Formula, Space group, Case, Functional, Remark, Result, experimental value
RbTlCu2O2, P-4m2, "temperature: 300, bands: hse06, carriers: holes, doping: 19", strained cells' stresses (r²SCAN+U), -, longitudinal modulus C_L as entered in AMSET 37 GPa, -
Hf5Mo3O, P4/mmm, -, PBEsol, -, cell volume per atom 16.9 Å³/atom, -
Cs₂F₄O₂W, "C2/c, monoclinic", -, r2SCAN, -, cell volume per atom 19.2 Å³/atom, -
YMg7Zr2, P-6m2, -, r2SCAN, -, cell volume per atom 23.4 Å³/atom, -
Ga₂Te, "P4₂/ncm, tetragonal", -, r²SCANh, -, computed direct gap E_g^dir 0.95 eV; computed band gap in the presence of spin-orbit coupling 0.95 eV; D_calc 5.21 g/cc; energy relative to competing phases 13 meV atom⁻¹, -
AlAsHf, "P4/nmm, tetragonal", -, PBEsol, -, modulus of rigidity (G) 40 GPa; E 104 GPa, -
AsLaNiO₆, "P6̄c2, hexagonal", -, HSE06, -, computed E_gap 3.19 eV, -
AlGa₂Pt₂, "P3m1, trigonal", -, r2SCAN, -, modulus of rigidity (G) 64 GPa; E 170 GPa, -
GeSbScTe₄, "Pnma, orthorhombic", "temperature: 900, bands: hse06, carriers: holes, doping: 19", "strained cells' levels (r²SCAN, without spin-orbit coupling)", -, deformation potential E_def of the valence band 3.8 eV, -
C₃Sc₄, "I4̄3d, cubic", -, r²SCAN's bands fitted to HSE06's (with spin-orbit coupling), -, band gap used in the calculation (HSE06 with spin-orbit coupling) 1.04 eV, -
Al₉C₁₀Mg₅Y, "P1, triclinic", -, HSE06, -, magnetic moment 0.00 μB/atom, -
BaF₆Te, "Cm, monoclinic", -, r²SCAN+rVV10, -, formation energy -3.04 eV per atom, -
AgBiS₂, "Pnma, orthorhombic", -, Boltzmann equation in the hybrid HSE06, -, "fractional contribution of the wave-like channel to κ_ph at T = 300 K (BTE, HSE06 force constants) 14.39 %; HSE06 Boltzmann-transport lattice thermal conductivity anisotropy (highest/lowest direction) at 300 K 2.34; κ_L along the lowest-κ direction at 300 K (HSE06, BTE) 0.73 W/(m K); mean frequency-normalised phonon linewidth at 300 K from HSE06 Boltzmann transport 7.69 %; κ_l,avg (HSE06, T = 300 K) 1.17 W/(m K)", "AgBiS2 (phase not stated): thermal conductivity = 0.68 W/(m K) (298 K, lattice part, n-type)"
CN₇Nb₂Ti₆, "R3̄m, rhombohedral", spin-orbit: if heavy, anisotropic Eliashberg theory in r²SCAN, -, "anisotropic Eliashberg Tc with the r2SCAN functional (incl. SOC correction, if any) 17.2 K", -
AgAuGaAlTe4, I-4, -, r2SCAN, -, magnetic moment 0.00 μB/atom, -
BiCsO₆Sc₂, "R3̄, rhombohedral", -, r2SCAN, -, cell volume per atom 19.4 Å³/atom, -
N₂NiO₆, "P2₁/c, monoclinic", -, r²SCAN+U, -, D_calc 3.17 g/cc; energy relative to competing phases -134 meV atom⁻¹, -
(102̄)-oriented AlCu₄Si surface, "P2₁/m, monoclinic", -, r2SCAN, -, E_vac − E_F 4.42 eV, -
ordered In₀.₂Al₀.₈Sb, "I4̄, tetragonal", -, r²SCAN+rVV10, -, cell volume per atom 30.1 Å³/atom, -
C₂₉H₄, "P3̄m1, trigonal", -, r²SCAN+rVV10, -, formation energy -0.03 eV per atom, -
BaTaNbO6, P-1, -, r²SCANh, -, magnetic moment 0.00 μB/atom, -
B₈CrV, "P2/m, monoclinic", -, r²SCAN+rVV10, -, formation energy -0.30 eV per atom, -
S₁₀Sn₄Y₉, "Cmmm, orthorhombic", -, r2SCAN, -, "second-largest principal plasma energy ħω_p as a fraction of the largest 1; total solar absorptance of a smooth, flat surface 57 %; visible light transmittance of a film 200 nm thick 0.00 %; localized surface plasmon resonance quality factor −ε_1/ε_2 at 555 nm 0.00; optical reflectivity at a wavelength of 555 nm 30 %; reflectivity difference ΔR between polarisations at λ = 555 nm 5 points", -
(131)-oriented IrNb₆Si surface, "Pmna, orthorhombic", -, r2SCAN, -, surface energy per unit area 2.48 J/m^2, -
OZn, "F4̄3m, cubic", temperature: 300, "Boltzmann equation in PET-MAD, on a structure that the potential relaxed and DFT didn't", -, "wave-like tunneling fraction of κ_L at 300 K from the Boltzmann transport equation with a machine learning potential 1.48 %; relative contribution of four-phonon processes to the scattering of heat-carrying modes at 300 K, from the Boltzmann transport equation with a machine-learned potential 14.6 %; Λ at κ_cum/κ_L = 0.5 (MLP-based phonon BTE, 300 K) 147.4 nm; a-axis lattice thermal conductivity at 300 K (BTE, machine-learned potential) 65.58 W/(m K); BTE-calculated LTC along the b axis at 300 K using a machine-learning force field (MLFF) 65.58 W/(m K); phonon thermal conductivity along the c axis at 300 K from the BTE with an ML potential 65.58 W/(m K)", "OZn (P63mc): thermal conductivity = 42 W/(m K) (in the basal plane, 295 K, time-domain thermoreflectance), thermal conductivity = 54 W/(m K) (single crystal, along c, 300 K)"
Sr3Cu2O5, Immm, -, r²SCAN+U, -, cell volume per atom 14.0 Å³/atom, -
In₂IrZn, "P4₂/mnm, tetragonal", "temperature: 600, bands: hse06, carriers: holes, doping: 19", "AMSET without the carriers' screening of phonons (r²SCAN's bands fitted to HSE06's, with spin-orbit coupling)", -, "S (AMSET, p = 10¹⁹ cm⁻³, T = 600 K) 400 μV K⁻¹; maximum p-type power factor at 600 K from AMSET 52.3 μW/(cm K²); maximum p-type power factor along the best axis at 600 K from AMSET 67.9 μW/(cm K²); AMSET p-type PF_best/PF_worst at 600 K and the optimal doping for the best axis 3.2; dimensionless figure of merit at 600 K, optimized over hole concentration, for an assumed phonon thermal conductivity 1.42", -
SrCa(O2)2, C2/m, -, HSE06, -, computed direct gap E_g^dir 4.52 eV, -
Al₄N₈Si₃, "P3m1, trigonal", -, r2SCAN, -, cell volume per atom 10.4 Å³/atom, -
(001)-oriented AsLiNiO₄ surface, "Imma, orthorhombic", alternative slab cut, r²SCAN+U, may be polar, surface energy per unit area 1.42 J/m^2, -
CaSO4, Pnma, -, r²SCAN+rVV10, -, magnetic moment 0.00 μB/atom, -
(112̄0)-oriented CsO₈Ta₃ surface, "R3̄c, rhombohedral", -, r2SCAN, -, surface energy per unit area 0.64 J/m^2, -